Computed values

## ordered Ge0.5Si0.5AsCl (space group C2, no. 5), +2.25% biaxial strain in the (001) plane
HSE06@PBE results
calculated band gap: 1.48 eV

## ordered HgSe0.8Te0.2 (space group I-4m2, no. 119), +1.5% uniaxial strain along [100], other dimensions held
PBEsol results
energy relative to the unstrained cell: 1.501 meV/atom
uniaxial stress, positive in tension: 1.095 GPa

## Ta3KO8 (space group Pmmn, no. 59)
PBEsol results
volume: 15.5 Å³ per atom

## Be2CaN2 (space group P-3m1, no. 164)
HSE06@PBE results
calculated band gap: 3.33 eV

## alpha-quartz SiO2 (space group P3_221, no. 154)
r²SCAN results
electron effective mass: 0.50 electron masses
measured: SiO2 (amorphous): electron mass = 0.5 m_e (film, tunnelling effective mass, thermally grown thin oxide, Fowler-Nordheim tunnelling)

## Ir3TiO8 (space group Cmmm, no. 65), -1% uniaxial strain along [001]
SevenNet-0 (machine-learned potential) results
volume: 11.0 Å³ per atom

## Pt2Ge (space group P6_3/mmc, no. 194), at 20 GPa
r²SCAN results
density of states within about 0.2 eV of the Fermi level: 0.531 states/eV per atom

## Bi5SbS9, ultrathin sheet, +1% biaxial strain in its plane
PBEsol results
electron affinity: 5.41 eV

## MnCrBa2O6 (space group P-3m1, no. 164), -1% biaxial strain in the (0001) plane
PBE results
calculated band gap: 0.00 eV

## CdZnSe2 (space group R-3m)
PBE results
density: 6.492 g/cm³
mean distance to the nearest neighbour: 2.743 Å
lattice constant a: 3.919 Å
lattice constant c: 19.37 Å
mean distance from the Cd site to its 6 nearest neighbours: 2.858 Å

## ordered Sn0.375Ge0.375Si0.25 (space group Pmm2, no. 25)
PBEsol results
lowest optical phonon at the zone centre (negative if imaginary): 39.64 cm⁻¹

## BiCuOTe (space group P4/nmm, no. 129)
PBE results
calculated band gap: 0.00 eV
measured: band gap = 0.4 eV (optical measurement)

## Al2YSc3N6 (space group Cm, no. 8)
PBEsol results
volume: 13.0 Å³ per atom

## B20 NiSi (space group P213)
WC results
density of states within about 0.2 eV of the Fermi level: 0.343 states/eV per atom

## SnS2 (space group Fd-3m, no. 227), +2% uniaxial strain along [110]
r²SCAN results
remark: without LO-TO splitting
highest zone-center phonon: 320 cm⁻¹
measured: unstrained SnS2 (P-3m1): highest zone-centre phonon = 339 cm⁻¹ (single crystal, room-temperature far-infrared reflectivity)

## Ga7Cs (space group R-3m, no. 166), -4.5% uniaxial strain along [1-100]
MS2 results
density of states within about 0.4 eV of the Fermi level: 0.158 states/eV per atom
energy relative to the unstrained cell: 11.06 meV/atom
uniaxial stress, positive in tension: -3.231 GPa

## Al3B5N8 (space group C2, no. 5)
rev-vdW-DF2 results
formation energy: -1.17 eV per atom

## Ta3Hf2C5 (space group R-3m, no. 166)
r²SCAN results
calculated band gap: 0.00 eV

## HfSSe (space group R3m, no. 160), +1.2% uniaxial strain along [1-100]
r²SCAN+D3(BJ) results
volume: 23.7 Å³ per atom

## In5SbSe9, ultrathin sheet, on the lattice of Bi5SbSe9
PBEsol results
calculated smallest direct gap: 1.129 eV

## ordered Ge0.25Si0.75O2 (space group C2/m, no. 12), -2.4% biaxial strain in the (001) plane, other dimensions held
PBEsol results
calculated band gap: 4.61 eV

## LiAuI4 (space group P21/c), +1.5% biaxial strain in the (001) plane
PBE+D3(BJ) results
calculated smallest direct gap: 0.559 eV

## LiNbO3-type TiMgO3
PBEsol results
density: 3.928 g/cm³
mean distance to the nearest neighbour: 1.888 Å
lattice constant a: 5.070 Å
lattice constant c: 13.69 Å
mean distance from the Ti site to its 6 nearest neighbours: 1.988 Å
measured: a = 5.077, c = 13.716 Å (LiNbO3-type, quenched from 21 GPa and 1600 °C, measured at ambient pressure, powder X-ray diffraction); TiMgO3 (geikielite, R-3): density = 3.895 g/cm³ (299 K, X-ray cell volume)

## AlGaNP (space group Pm, no. 6), +6.75% shear strain between [010] and [100]
PBE results
density of states within about 0.2 eV of the Fermi level: 0.071 states/eV per atom
energy relative to the unstrained cell: 11.45 meV/atom
shear stress: 3.432 GPa

## L12 Ni3Pt, at 8 GPa
PBE results
density of states within about 0.2 eV of the Fermi level: 1.542 states/eV per atom
spin polarisation near the Fermi level: -66.57 %
largest spin moment on one atom: 0.708 μB

## FeCaF5 (space group P2_1/c, no. 14)
r²SCAN results
largest spin moment on one atom: 4.280 μB

## Ga3B2P5 (space group R3m, no. 160)
PBE results
formation energy: -0.17 eV per atom

## Hf2LaNaO6 (space group P4/mmm, no. 123)
PBE results
remark: doubtful
electron effective mass: 0.60 electron masses

## alpha-NaS, +2.4% biaxial strain in the (0001) plane
PBE+D3(BJ) results
hole mass (harmonic mean over directions): 1.108 m_e

## PTaO4 (space group Cmmm)
PBE results
formation energy: -1.83 eV per atom

## ordered Hf0.5Zr0.5S2 (space group P-4m2, no. 115)
r²SCAN+D3(BJ)+SOC results
remark: without LO-TO splitting
highest zone-center phonon: 392 cm⁻¹

## w-BN (space group P63mc), +3% uniaxial strain along [0001]
r²SCAN results
static dielectric constant: 7.1
measured: unstrained BN (cubic): static permittivity = 7.1 (polycrystal, 298 K, hot-pressed compact of crystallites, infrared reflectivity oscillator analysis)